Simulation summary

[HSE06] ZnAlAsSe (R3m), -1.5% equibiaxial strain in (0001), other strain components zero: calculated E_g^dir = 2.547 eV
[LDA] VCo2Zn (P4/mmm), +3% shear strain between [110] and [001]: electronic density of states near the Fermi level (within about 0.2 eV) = 1.240 states/eV per atom, avg. Fermi velocity v_F = 1.608 10⁵ m/s
[PBEsol] InAl3N2P2 (P3m1), constrained to the GaAl3N2P2 lattice (remark: without LO-TO splitting): highest-frequency Γ mode without LO–TO splitting = 740 cm⁻¹
[LDA] WSTe (R3m), at 1 GPa: calculated E_g^dir = 1.399 eV
[rev-vdW-DF2] rocksalt baria, under uniaxial strain of +1.6% in the [001] direction: calculated VBM–CBM gap = 2.02 eV [experiment: unstrained BaO (Fm-3m): band gap 3.8 eV]
[PBEsol] ScTaO4 (scandium orthotantalate) (I-4m2), under uniaxial strain of -1.5% in the [001] direction (remark: without LO-TO splitting): highest-frequency Γ mode without LO–TO splitting = 683 cm⁻¹
[r2SCAN] MgCd2S2Se (I-4m2), (001) biaxial strain, ε = +0.8%: volume = 25.6 Å3/atom
[PBEsol] MoTiCN (P2/m): Debye temperature from elastic constants = 793.9 K
[DD-r2SCANH] In3Al2Sb5 (R3m): calculated VBM–CBM gap = 0.91 eV
[PET-OMat-S (machine-learned potential)] Al6PAs4Sb (P3m1): lowest q = 0 optical phonon frequency ν_opt (minus sign if imaginary) = 38.55 cm⁻¹
[SCAN] ZrPd6In (P4/mmm): calculated VBM–CBM gap = 0.00 eV
[HSE06+D3(BJ)] Sb2Se (P4/nmm): volume = 24.5 Å3/atom
[LDA] MgCdSSe (P63mc): volume = 25.1 Å3/atom
[PBEsol] VMoSi2 (Pmm2): electronic density of states near the Fermi level (within about 0.2 eV) = 0.663 states/eV per atom, avg. Fermi velocity v_F = 3.803 10⁵ m/s, shear modulus (VRH average) = 55.32 GPa, Hill-averaged Young's modulus = 151.6 GPa, Drude plasma energy ħω_p averaged over directions = 4.896 eV, direction-averaged resistivity scaling figure of merit (ρ_0λ) = 9.349 10⁻¹⁶ Ω m²
[LDA] Rh2Zn4GeSi (P-6m2): electronic density of states near the Fermi level (within about 0.2 eV) = 0.199 states/eV per atom
[r2SCAN] ZnCd3O4 (Pm-3m): volume = 12.3 Å3/atom
[PET-OMat-S (machine-learned potential)] Sn3S2BrCl (Cm), on the lattice of Pb3S2BrCl: lowest q = 0 optical phonon frequency ν_opt (minus sign if imaginary) = 26.84 cm⁻¹
[PBEsol] KNi2Se2 (I4/mmm), at 4 GPa: ab-plane electron-phonon resistivity at 300 K = 65.80 μΩ-cm, e-ph resistivity at 300 K (I ∥ c) = 152.8 μΩ-cm, electron-phonon interaction constant lambda = 0.770, mean free path of electrons at 300 K = 1.844 nm [experiment: KNi2Se2 (I4/mmm) at ambient pressure: resistivity 350 μΩ cm (polycrystal, 295 K)]
[r2SCAN] Eu2O2Se (P-3m1), under uniaxial strain of -2% in the [11-20] direction: magnetic moment per atom = 2.40 Bohr magnetons per atom
[PBEsol] CdZn6S7 (R3m): reciprocal of the direction-averaged inverse hole effective mass = 0.555 m_0
[HSE06] LiCuC2 (P4/mmm) (remark: without LO-TO splitting): highest-frequency Γ mode without LO–TO splitting = 2057 cm⁻¹
[LDA] CoAsO4 (C2/m): volume = 9.8 Å3/atom
[PET-OMat-S (machine-learned potential)] GaAs (gallium monoarsenide) (P42/mnm), (001) biaxial strain, ε = +1.2% (remark: without LO-TO splitting): highest-frequency Γ mode without LO–TO splitting = 258 cm⁻¹ [experiment: unstrained GaAs (F-43m): highest zone-centre phonon 267.5 cm⁻¹ (zone-centre TO phonon)]
[PET-OMat-S (machine-learned potential)] Cu2ZnSnSeTe3 (Cm), (001) biaxial strain, ε = +2% (remark: without LO-TO splitting): highest-frequency Γ mode without LO–TO splitting = 187 cm⁻¹